Simulation summary

aragonite-type barium carbonate | rVV10 | volume 15 A^3/atom; vs measured: volume 15.23 Å³/atom (diffraction)
Cs2CdGe3S8 (P212121) | HSE06 | computed direct gap Eg^dir 3.59 eV; vs measured: band gap 3.38 eV (orthorhombic)
C15 GdFe2 (Fd-3m) | r2SCAN | ΔEf 0.0 eV/atom; vs measured: formation enthalpy -34.79 kJ/mol (298 K, solution calorimetry in molten Al)
Heusler Ni2MnSn (Fm-3m) | vdW-DF3-opt2 | volume 14 A^3/atom; vs measured: volume 13.91 Å³/atom (diffraction)
CuInTe2 (I-42d) | BLYP | K0 34 GPa; vs measured: bulk modulus 36 GPa (chalcopyrite)
elpasolite cesium silver bismuth chloride | LDA | elastic modulus C33 64.6 GPa | elastic modulus C44 8.5 GPa | elastic modulus C66 8.5 GPa; vs measured: C44 8.6 GPa (give or take 1, at 293 K, by Brillouin light scattering, on a single crystal)
dysprosium orthoferrite (Pnma) | PBE+D3 (remark: of the electrons alone, at long wavelengths) | optical refractive index 3.51 | birefringence 0.239; vs measured: size of the birefringence 0.034 (orthorhombic perovskite, at 633 nm)
Y3Ga5O12 (Ia-3d) | vdW-DF3-opt2 | computed electronic band gap 3.5 eV; vs measured: band gap 6.6 eV (garnet, 298 K)
Cr3Si-type triniobium aluminide | r2SCAN+D3 | cell parameter a 5.155 Å; vs measured: a = 5.183 Å (Cr3Si type)
titanium trisulfide (P2_1/m) | BLYP (remark: it relaxed far from the starting structure) | volume 32 A^3/atom; vs measured: volume 18.12 Å³/atom (293 K, diffraction)
rock salt thorium monosulfide | PBE0 | volume 23 A^3/atom; vs measured: volume 22.80 Å³/atom (diffraction)
L12 LuPt3 (Pm-3m) | rVV10 | ΔEf -1.0 eV/atom